Computed values

Ag2BiAlS4 (space group Pmn2_1), Pb atom occupying an Ag lattice site, 1 out of 8 by r²SCAN → cell parameter a 9.075 angstrom, unit cell dimension b 6.743 angstrom, unit-cell parameter c 6.367 angstrom, average distance from the dopant site to its 4 nearest neighbors 2.848 angstrom, volume change per atom 1.891 %
B6C (space group R-3m), Ga atom occupying a C lattice site, with 12.5% gallium by LDA → DOS within ~0.4 eV of EF 0.077 states/eV per atom
Cs5CuSb2 (space group R-3m), (11-20) surface, 15.9 Å film by PBEsol → surface energy σ 0.25 J m⁻²
MgCo6GaC2 (space group Fm-3m), neutral C monovacancy, 40 atoms per supercell by r2SCAN+rVV10 → DOS within ~0.4 eV of EF 0.607 states/eV per atom, spin polarization P close to the Fermi level -20.92 %, net spin magnetisation per cell 24.86 μ_B, largest on-site spin moment 1.601 μ_B
La5Rh2In (space group Fmmm) by r²SCAN → DOS within ~0.4 eV of EF 0.998 states/eV per atom
Ti2WCo3Ge3 (space group Amm2), (010) facet, film thickness 20.9 Å by HSE06 → total magnetic moment per atom 0.41 μ_B/atom
BeTe (space group P4_2/mnm), I atom occupying a Te lattice site, 1 out of 16 by PBEsol+D3 (remark: doubtful: it includes the strain energy of another functional's geometry) → energy of substitution 1.46 eV
Tl2PdBr4 (space group P4/mmm), neutral Tl on the Pd site, 28 atoms per supercell by r2SCAN0 (remark: doubtful) → calculated largest spacing between adjacent energy levels near the Fermi level 1.610 eV
MgSc2Ru4Al (space group P4/mmm), neutral Al monovacancy, 32 atoms per supercell by HSE06 → DOS within ~0.4 eV of EF 0.403 states/eV per atom
RuCo3Cu4Au (space group Imm2) by PET-OMat-S (machine-learned potential) → atomic volume 12.6 Å3/atom
Bi3Te2Se2 (space group C2/m) by PBEsol → atomic volume 32.3 Å3/atom
Ba4GaTaO8 (space group Cmmm), Rb atom occupying a Ba lattice site (site 1 of 2), with 12.5% rubidium by BEEF-vdW → net spin magnetisation per cell 0.999 μ_B, largest on-site spin moment 0.169 μ_B
Mn4Ir3PtSn4 (space group P-43m) by r²SCAN (remark: not the ground state) → enthalpy of formation -0.35 eV atom⁻¹
Sc3PdAg2 (space group P4/mmm), (110) facet, film thickness 9.4 Å by HSE06 → DOS within ~0.2 eV of EF 0.714 states/eV per atom
LuNiIn2 (space group Cmcm) by PBEsol → bulk modulus K 96 GPa
LaPd3S4 (space group Pm-3n), neutral S on the Pd site, 32 atoms per supercell by HSE06 → calculated largest spacing between adjacent energy levels near the Fermi level 0.335 eV, calculated E_LUMO − E_HOMO 0.000 eV
Ta2Ir2Au (space group P4/mbm) by optB86b-vdW (remark: doubtful: it includes the strain energy of another functional's geometry) → enthalpy of formation -0.41 eV atom⁻¹
HfPd5In4 (space group P4/mmm), (110) facet, film thickness 7.0 Å by PBEsol → surface energy σ 1.06 J m⁻²
SrAcO2I (space group I4mm), Te substituting for I, 1 in 5 by SCAN → net spin magnetisation per cell 1 μ_B, largest on-site spin moment 0.380 μ_B
CdHg2ZnTe4 (space group P-42m), In substituting for Zn, 1 in 4 by r²SCAN → calculated largest spacing between adjacent energy levels near the Fermi level 0.249 eV, calculated E_LUMO − E_HOMO 0.000 eV
Pt5NiGe3 (space group Amm2), (010) facet, film thickness 17.3 Å by WC (remark: doubtful: it includes the strain energy of another functional's geometry) → surface energy σ 1.52 J m⁻²
YSc2GaN4 (space group Pm), Mg atom occupying a Sc lattice site (site 2 of 2), 1 out of 8 by HSE06 (remark: doubtful: it includes the strain energy of another functional's geometry) → energy of substitution 4.28 eV
C40 TaGe2 (space group P6_422), (0001) facet, film thickness 6.7 Å by r²SCAN → average nearest-neighbor distance ⟨dNN⟩ 2.630 angstrom, height difference between the highest and lowest nuclei in the film 4.876 angstrom, min. internuclear distance 2.570 angstrom
3R-WS2 (space group R3m), sheet, 1 layer by HSEsol → calculated energy gap 2.31 eV [expt.: WS2 (R3m): optical gap 2.0 eV (nanostructure, 1 layer, 295 K, photoluminescence)]
PuRu2Si2 (space group I4/mmm), (100) surface, 6.1 Å film by LDA (remark: doubtful: the result may have an error that comes from the set-up or the analysis) → largest on-site spin moment 4.981 μ_B
LaRuIrB2 (space group I-4m2), (100) facet, film thickness 7.8 Å by r2SCAN+SOC → surface energy σ 2.17 J m⁻²
Zr2Ni4InGa (space group P-3m1), (11-20) facet, film thickness 10.4 Å by MACE-MPA-0 (machine-learned potential) → surface energy σ 1.62 J m⁻²
LaZr2CrN4 (space group P2_1/m), P atom occupying a N lattice site (next to 1 Cr), 1 out of 16 by r²SCAN → cell parameter a 3.294 angstrom, unit cell dimension b 11.49 angstrom, unit-cell parameter c 5.937 angstrom, mean dopant–nearest-neighbour distance 2.154 angstrom, volume change per atom 4.535 %
zinc-blende CdSe (space group F-43m), Be atom occupying a Cd lattice site, 1 out of 16 by ωB97X → calculated largest spacing between adjacent energy levels near the Fermi level 5.592 eV, calculated E_LUMO − E_HOMO 5.592 eV [expt.: undoped CdSe (zincblende, F-43m): band gap 1.7 eV (300 K)]
Ti4Pd5Zn (space group P4/mmm), neutral Ti monovacancy (site 2 of 2), 40-site supercell, all Δμ = 0 relative to the elemental phases by r²SCAN → defect formation enthalpy ΔHf 1.78 eV
Sb4As2Te3S (space group Cm) by r2SCAN-L (remark: doubtful: it includes the strain energy of another functional's geometry) → enthalpy of formation -0.08 eV atom⁻¹
Ag2ZrCl6 (space group R-3) by HSE06 → calculated minimum direct energy gap 3.941 eV